Q: What does r²SCAN+rVV10 give for tetragonal In3NaS4 [I422, #97]?
A: The volume is 23 Å³/atom.

Task: estimate the r²SCANh result for monoclinic LaNbO6Ra2 [C2/m, #12].
Answer: volume 17 Å³/atom

Q: What does r²SCAN+D4 give for orthorhombic H2Hg [Cmc2_1, #36]?
A: The volume is 16 Å³/atom.

Task: estimate the DFT-PBE result for Sr2GeO4 [P21/m].
Answer: volume 17 Å³/atom

Task: estimate the DFT-PBE result for tetragonal Ba2F6Zn [I4/mmm, #139].
Answer: volume 16 Å³/atom

Task: estimate the DFT-PBE result for orthorhombic Nd2S5Sn [Pbam, #55].
Answer: volume 22 Å³/atom
Experiment gives it a volume of 21.40 Å³/atom (293 K, diffraction).

Q: What does r²SCAN+rVV10 give for orthorhombic MnTe [Pnma, #62]?
A: The volume is 30 Å³/atom.
Experiment gives MnTe (P63/mmc) a volume of 25.25 Å³/atom (diffraction).

Q: What does r²SCAN+rVV10 give for monoclinic Cl4Cs2F2Re [C2/m, #12]?
A: The volume is 26 Å³/atom.

Task: estimate the DFT (r2SCAN) result for Ba7Ir6O19 [C2/m].
Answer: volume 15 Å³/atom
In experiments on it, the volume is 14.58 Å³/atom (diffraction).

Task: estimate the DFT (r2SCAN) result for rhombohedral B4Os5Re2 [R-3m, #166].
Answer: volume 11 Å³/atom

Task: estimate the HSEsol result for ZnAl2S4 [R3m].
Answer: volume 19 Å³/atom
Experimentally, ZnAl2S4 (Fd-3m) has a volume of 17.88 Å³/atom (diffraction).

Task: estimate the PBE0 result for tetragonal B2O6S [I-42d, #122].
Answer: volume 10 Å³/atom